Simulation summary

Compound & Space group & System & Functional & Remark & Net moment [μB/atom] & measured \\
\hline
Co4Ti3Ni & Im-3m & - & WC & - & 0.12 & - \\
W3Fe & R-3m & - & revTPSS & - & 0.00 & - \\
BaSr2NiO4 & C2/c & 2.5 GPa & SOGGA11 & - & 0.25 & - \\
Sb2CrO2S3 & I4/mmm & - & r2SCAN meta-GGA & - & 0.34 & - \\
NaLi2MoF6 & R-3 & +3% uniaxial strain along [0001], other dimensions held & LC-ωPBE & - & 0.30 & - \\
CoB & P-6m2 & on the lattice of RuB & DFT (PBEsol) & - & 0.17 & - \\
M'-GdTaO4 & - & (001)-plane biaxial strain: +2% & r2SCAN meta-GGA & - & 1.17 & unstrained GdTaO4 (C2/c): saturation moment per atom 1.147 μB (powder, saturating magnetisation at 2 K and 9 T) \\
Hf2ZrMoSe8 & C2/m & - & r2SCAN meta-GGA & not the ground state & 0.17 & - \\
Mn3CdN & Pm-3m & on the lattice of Mn3ZnN & r2SCAN meta-GGA & - & 2.03 & - \\
NiCoO2 & R-3m & on the lattice of PtCoO2 & DFT (PBEsol) & - & 0.12 & - \\
BaFeAsO6 & P312 & in the BaRuAsO6 lattice & r²SCAN+rVV10 & - & 0.33 & - \\
PbRuTeO6 & P312 & (0001)-plane biaxial strain: -1% & SOGGA & - & 0.22 & - \\